PBEsol gives rocksalt PbTe [No. 225] (biaxially strained by +1% in the (001) plane) an atomic volume of 34.1 Å^3/atom. When unstrained PbTe (Fm-3m) is measured, the volume is 33.36 Å³/atom (120 K, diffraction).